Simulation summary

CuAl [C2/m] was studied in DFT-r2SCAN, where its wavenumber shift per unit pressure of the highest-lying mode equals 5.1 cm-1/GPa, its −∂ln ν/∂ln V for the topmost phonon mode equals 1.74, its minimum mode Grüneisen parameter for frequencies at or above 50 cm-1 equals 1.74 and its bulk modulus equals 131 GPa.

Within DFT-r2SCAN, ordered Mg₀.₇₅Zn₀.₂₅O [Pm3̄m] is found to have a wavenumber shift per unit pressure of the highest-lying mode of 3.8 cm-1/GPa, a −∂ln ν/∂ln V for the topmost phonon mode of 1.23, a minimum mode Grüneisen parameter for frequencies at or above 50 cm-1 of 0.63 and a bulk modulus of 173 GPa.

CdIn₂SnAs₄ [I4̄2m] was studied in r2SCAN+rVV10, where its wavenumber shift per unit pressure of the highest-lying mode equals 5.7 cm-1/GPa, its −∂ln ν/∂ln V for the topmost phonon mode equals 1.45, its minimum mode Grüneisen parameter for frequencies at or above 50 cm-1 equals -0.6 and its bulk modulus equals 59 GPa.

pyrochlore Ca₂Ir₂O₇ was studied in DFT-r2SCAN, where its wavenumber shift per unit pressure of the highest-lying mode equals 7.0 cm-1/GPa, its −∂ln ν/∂ln V for the topmost phonon mode equals 1.81, its minimum mode Grüneisen parameter for frequencies at or above 50 cm-1 equals -0.2 and its bulk modulus equals 178 GPa.

ZnMnSe2 [P3m1] was studied in DFT-r2SCAN, where its wavenumber shift per unit pressure of the highest-lying mode equals 5.7 cm-1/GPa, its −∂ln ν/∂ln V for the topmost phonon mode equals 1.47, its minimum mode Grüneisen parameter for frequencies at or above 50 cm-1 equals -1.9 and its bulk modulus equals 57 GPa. Experimentally, Zn0.5Mn0.5Se (alloy) has a bulk modulus of 55 GPa (ultrasonic).

Within DFT-r2SCAN, Ti5Si3 [P63/mcm] is found to have a wavenumber shift per unit pressure of the highest-lying mode of 4.8 cm-1/GPa, a −∂ln ν/∂ln V for the topmost phonon mode of 1.57, a minimum mode Grüneisen parameter for frequencies at or above 50 cm-1 of -0.1 and a bulk modulus of 147 GPa. Experiment gives it a bulk modulus of 140 GPa (single crystal, Hill average of elastic constants measured by resonance).

Within DFT-r2SCAN, ErMoO₄Cl [C2/m] is found to have a wavenumber shift per unit pressure of the highest-lying mode of 7.2 cm-1/GPa, a −∂ln ν/∂ln V for the topmost phonon mode of 0.61, a minimum mode Grüneisen parameter for frequencies at or above 50 cm-1 of -2.5 and a bulk modulus of 82 GPa.

Within r2SCAN+U, InGa₂MoO₆ [C2/c] is found to have a wavenumber shift per unit pressure of the highest-lying mode of 4.9 cm-1/GPa, a −∂ln ν/∂ln V for the topmost phonon mode of 1.15, a minimum mode Grüneisen parameter for frequencies at or above 50 cm-1 of -1.5 and a bulk modulus of 170 GPa.

Within DFT-r2SCAN, Ba2GaF8 [P-1] is found to have a wavenumber shift per unit pressure of the highest-lying mode of 4.9 cm-1/GPa, a −∂ln ν/∂ln V for the topmost phonon mode of 0.49, a minimum mode Grüneisen parameter for frequencies at or above 50 cm-1 of 0.35 and a bulk modulus of 53 GPa.

MnCo₂Al₃ [P4/mmm] was studied in DFT-r2SCAN, where its wavenumber shift per unit pressure of the highest-lying mode equals 3.4 cm-1/GPa, its −∂ln ν/∂ln V for the topmost phonon mode equals 1.05, its minimum mode Grüneisen parameter for frequencies at or above 50 cm-1 equals 1.05 and its bulk modulus equals 129 GPa.

Within DFT-r2SCAN, L12 Ti3Al [Pm-3m] is found to have a wavenumber shift per unit pressure of the highest-lying mode of 4.4 cm-1/GPa, a −∂ln ν/∂ln V for the topmost phonon mode of 1.60, a minimum mode Grüneisen parameter for frequencies at or above 50 cm-1 of 1.31 and a bulk modulus of 108 GPa. Experiment gives Ti3Al (P63/mmc) a bulk modulus of 113 GPa.

SrSi7P10 [P1] was studied in DFT-r2SCAN, where its wavenumber shift per unit pressure of the highest-lying mode equals 5.3 cm-1/GPa, its −∂ln ν/∂ln V for the topmost phonon mode equals 0.59, its minimum mode Grüneisen parameter for frequencies at or above 50 cm-1 equals -0.04 and its bulk modulus equals 58 GPa.

Within DFT-r2SCAN, Ag₂ZnIn₂S₅ [Cm] is found to have a wavenumber shift per unit pressure of the highest-lying mode of 6.4 cm-1/GPa, a −∂ln ν/∂ln V for the topmost phonon mode of 1.13, a minimum mode Grüneisen parameter for frequencies at or above 50 cm-1 of -1.0 and a bulk modulus of 62 GPa.

Ba2HoTaO6 [I4/m] was studied in DFT-r2SCAN, where its wavenumber shift per unit pressure of the highest-lying mode equals 6.2 cm-1/GPa, its −∂ln ν/∂ln V for the topmost phonon mode equals 1.14, its minimum mode Grüneisen parameter for frequencies at or above 50 cm-1 equals 0.4 and its bulk modulus equals 150 GPa.

HfCrSi [Pnma] was studied in DFT-r2SCAN, where its wavenumber shift per unit pressure of the highest-lying mode equals 4.2 cm-1/GPa, its −∂ln ν/∂ln V for the topmost phonon mode equals 1.43, its minimum mode Grüneisen parameter for frequencies at or above 50 cm-1 equals 1.0 and its bulk modulus equals 132 GPa.

GdTa₃O₉ [P2₁/m] was studied in DFT-r2SCAN, where its wavenumber shift per unit pressure of the highest-lying mode equals 2.2 cm-1/GPa, its −∂ln ν/∂ln V for the topmost phonon mode equals 0.34, its minimum mode Grüneisen parameter for frequencies at or above 50 cm-1 equals 0.0 and its bulk modulus equals 147 GPa.

Within DFT-r2SCAN, ordered Hf₀.₅Zr₀.₅O₂ [Cmmm] is found to have a wavenumber shift per unit pressure of the highest-lying mode of 5.4 cm-1/GPa, a −∂ln ν/∂ln V for the topmost phonon mode of 1.47, a minimum mode Grüneisen parameter for frequencies at or above 50 cm-1 of -8.2 and a bulk modulus of 216 GPa.

Within DFT-r2SCAN, Ba₄Nb₂O₉ [P6₃/m] is found to have a wavenumber shift per unit pressure of the highest-lying mode of 7.2 cm-1/GPa, a −∂ln ν/∂ln V for the topmost phonon mode of 0.73, a minimum mode Grüneisen parameter for frequencies at or above 50 cm-1 of -2.5 and a bulk modulus of 80 GPa.

Within DFT-r2SCAN, CaCu₂O₄ [I4₁/a] is found to have a wavenumber shift per unit pressure of the highest-lying mode of 4.4 cm-1/GPa, a −∂ln ν/∂ln V for the topmost phonon mode of 0.80, a minimum mode Grüneisen parameter for frequencies at or above 50 cm-1 of 0.76 and a bulk modulus of 125 GPa.

Within DFT-r2SCAN, α-BaZr(PO₄)₂ is found to have a wavenumber shift per unit pressure of the highest-lying mode of 4.0 cm-1/GPa, a −∂ln ν/∂ln V for the topmost phonon mode of 0.18, a minimum mode Grüneisen parameter for frequencies at or above 50 cm-1 of -3.1 and a bulk modulus of 53 GPa.

Hf₅GaSn₃ [P6₃/mcm] was studied in DFT-r2SCAN, where its wavenumber shift per unit pressure of the highest-lying mode equals 2.3 cm-1/GPa, its −∂ln ν/∂ln V for the topmost phonon mode equals 1.25, its minimum mode Grüneisen parameter for frequencies at or above 50 cm-1 equals 1.0 and its bulk modulus equals 124 GPa.

Fe3Pd5 [Cmmm] was studied in DFT-r2SCAN, where its wavenumber shift per unit pressure of the highest-lying mode equals 2.9 cm-1/GPa, its −∂ln ν/∂ln V for the topmost phonon mode equals 2.23, its minimum mode Grüneisen parameter for frequencies at or above 50 cm-1 equals 1.8 and its bulk modulus equals 179 GPa.

cristobalite-type boron phosphate was studied in DFT-r2SCAN, where its wavenumber shift per unit pressure of the highest-lying mode equals -1.4 cm-1/GPa, its −∂ln ν/∂ln V for the topmost phonon mode equals -0.08, its minimum mode Grüneisen parameter for frequencies at or above 50 cm-1 equals -0.08 and its bulk modulus equals 60 GPa. When it is measured, the bulk modulus is 56 GPa (powder, high-pressure X-ray diffraction).

Within r2SCAN+rVV10, ZnC₂O₄·2H₂O [C2/c] is found to have a wavenumber shift per unit pressure of the highest-lying mode of -13.5 cm-1/GPa, a −∂ln ν/∂ln V for the topmost phonon mode of -0.09 and a bulk modulus of 23 GPa.